Simulation summary

mBEEF run on CuGaO2 [I-42d] finished: DOS near EF (about ±0.2 eV) = 0.544 states/eV per atom, energy relative to the R3̄m phase = 151.3 meV per atom
hybrid DFT (HSE06) run on VIrPd [P63/mmc] finished: compression modulus = 275 GPa
hybrid DFT (HSE06) run on ThTlInF₆ [P6̄], +3% biaxial strain parallel to (0001), zero out-of-plane strain finished: computed bandgap energy = 3.59 eV
PET-OMat-S+D3(BJ) (machine-learned potential) run on chalcopyrite MgSiN₂ finished: average κL at 300 K = 57.94 W/m-K, κL perpendicular to c at 300 K = 60.83 W/m-K, c-axis lattice thermal conductivity at 300 K = 52.16 W/m-K, isotropic average of the lattice thermal conductivity tensor at 300 K in the absence of isotopic disorder = 61.33 W/m-K [expt.: MgSiN2 (Pna21): thermal conductivity = 23 W/(m K) (polycrystal, 300 K), thermal conductivity = 21.9 W/(m K) (ceramic)]
DFT (r2SCAN) run on TaIrSi [F-43m], -2.25% biaxial strain in the (001) plane, other dimensions held finished: mean NN distance = 2.526 angstrom, minimum first-shell distance around Ta = 2.526 angstrom, d_max from Ta to its first coordination shell = 2.526 angstrom
DFT (LDA) run on GeTe₃ [P4/mmm] (remark: doubtful: the k-mesh, or the interpolation on it, may be too coarse) finished: DOS near EF (about ±0.2 eV) = 0.378 states/eV per atom, ⟨vF⟩ = 11.78 10⁵ m/s
HSE06+D3(BJ) run on LiSO₃F [C2/m], (001)-plane biaxial strain: +1.5% finished: wavenumber of the lowest-lying optical phonon at the Brillouin zone centre (negative if imaginary) = 21.57 cm^-1
PET-OMat-S (machine-learned potential) run on In5As4Sb [I-4m2] finished: compression modulus = 45 GPa
BLYP run on Cs₂HgSiSe₄ [I4̄2m] (remark: without LO-TO splitting) finished: top zone-centre optical mode = 367 cm^-1
hybrid DFT (HSE06) run on Y₂ZrIn₂ [Immm] (remark: doubtful: it includes the strain energy of another functional's geometry) finished: E_form = -0.37 eV atom⁻¹
DFT (r2SCAN) run on La₂Rh [Pnnm] finished: E_form = -0.59 eV atom⁻¹
DFT (PBEsol) run on Rb₂InBiI₆ [R3̄] finished: E_form = -1.05 eV atom⁻¹
PET-MAD-S 1.6 (machine-learned potential) run on Cd₂Zn₃O₅ [Cm], uniaxial strain ∥ [100]: -1.2% finished: wavenumber of the lowest-lying optical phonon at the Brillouin zone centre (negative if imaginary) = 56.12 cm^-1
DFT (r2SCAN) run on MgCdSc₈Zr₂ [I4/mmm], (110)-plane biaxial strain: +0.8% finished: DOS near EF (about ±0.4 eV) = 1.339 states/eV per atom, strain energy = 1.280 meV per atom, direction-averaged in-plane stress σip (positive for tension) = 1.020 GPa
r²SCAN+SOC run on ZrRhPdAu [Pmmm], +0.8% uniaxial strain along [010] finished: volume per atom = 16.3 Å3/atom
DFT (r2SCAN) run on Cd₂ThS₄ [Cmmm] finished: average electron effective mass = 0.23 mₑ
MACE-MPA-0 (machine-learned potential) run on CaGe₄O₉ [C2] (remark: without LO-TO splitting) finished: top zone-centre optical mode = 827 cm^-1
DFT (PBEsol) run on ZrTaNb₂ [Fm3̄m] finished: E_form = 0.07 eV atom⁻¹
DFT (PBEsol) run on MoNi₃ [P6₃/mmc] (remark: without LO-TO splitting) finished: top zone-centre optical mode = 275 cm^-1
hybrid DFT (HSE06) run on Ba₂PdH₄ [I4/mmm], using the Ca₂PdH₄ cell parameters finished: computed lowest direct band-gap energy E_dir = 2.363 eV
BEEF-vdW run on Ti₄MoIr₃ [P4/mmm] finished: DOS near EF (about ±0.2 eV) = 0.911 states/eV per atom
DFT (PBEsol) run on BiSeO [I4/mmm] finished: second-order elastic constant C33 = 114.2 GPa, second-order elastic constant C44 = 5.36 GPa, Poisson's ratio (Voigt–Reuss–Hill average) = 0.381
DFT (r2SCAN) run on InAu₂Al [P4/mmm] finished: DOS near EF (about ±0.2 eV) = 0.364 states/eV per atom, ⟨vF⟩ = 11.10 10⁵ m/s
DFT (r2SCAN) run on CsAuCdSe2 [Cmme] finished: lattice constant a = 6.778 angstrom, b lattice parameter = 14.41 angstrom, cell parameter along the c axis = 6.439 angstrom, density = 6.338 g/cc, mean NN distance = 2.747 angstrom, Au–neighbour distance averaged over the 2 closest atoms = 2.436 angstrom
DFT (PBEsol) run on BaV₂PdO₈ [P3̄] finished: elastic Debye temperature θD = 350.9 K
hybrid DFT (HSE06) run on VRh3 [Pm-3m], -1.5% uniaxial strain along [111] finished: volume per atom = 13.1 Å3/atom [expt.: unstrained VRh3 (Pm-3m): volume = 13.55 Å³/atom (diffraction)]
RPA@r²SCAN run on SiC [P4₂/mnm] finished: E_form = -0.25 eV atom⁻¹ [expt.: SiC (phase not stated): formation enthalpy = -65.3 kJ/mol, or -0.338 eV/atom (298 K, marked uncertain)]
mBEEF run on CeCuOTe [P4/nmm] finished: maximum local spin moment = 0.924 μB
DFT (r2SCAN) run on YGaAl₂N₄ [Pmm2], uniaxial strain ∥ [010]: +3.6% (remark: without LO-TO splitting) finished: top zone-centre optical mode = 726 cm^-1
PET-MAD-S 1.6 (machine-learned potential) run on Cd₃Sn₃Se₅Te [P3m1] finished: volume per atom = 33.8 Å3/atom
mBJ run on Li₂AgPO₄ [I4̄2m] finished: average electron effective mass = 0.57 mₑ
DFT (PBEsol) run on Y₄AgAl₃ [Pmmm] finished: compression modulus = 69 GPa